DFT results

Ni₉Ge₂As [No. 123] was studied in r²SCAN, where its volume equals 11.1 A^3/atom.
BaCa₂Au₄ [No. 71] was studied in r²SCAN, where its volume equals 26.6 A^3/atom.
Within r²SCAN, Pd₈Sb [No. 139] is found to have a volume of 15.4 A^3/atom.
C₂₈H₂₄Co₂N₆O₁₂ [No. 2] was studied in r²SCAN+rVV10, where its volume equals 9.4 A^3/atom.
CsKCuCl4 [P21/m] was studied in r²SCAN+U+rVV10, where its volume equals 28.8 A^3/atom.
C₆H₆Cl₅NZr [No. 14] was studied in r²SCAN+rVV10, where its volume equals 15.0 A^3/atom.
SrMg₄Rh₂ [No. 136] was studied in r²SCAN, where its volume equals 20.9 A^3/atom.
Within r²SCAN+rVV10, SbCl₃F₂ [No. 79] is found to have a volume of 24.0 A^3/atom. As measured, it has a volume of 24.89 Å³/atom (diffraction).
YRhP [No. 198] was studied in r²SCAN, where its volume equals 19.0 A^3/atom.
Ce₆IrBr₁₀ [No. 2] was studied in r²SCAN+U, where its volume equals 36.1 A^3/atom.
Within r²SCAN, Ni₅SnAs₂ [No. 71] is found to have a volume of 13.4 A^3/atom.
Ac₂CuO₄ [No. 139] was studied in r²SCAN, where its volume equals 14.6 A^3/atom.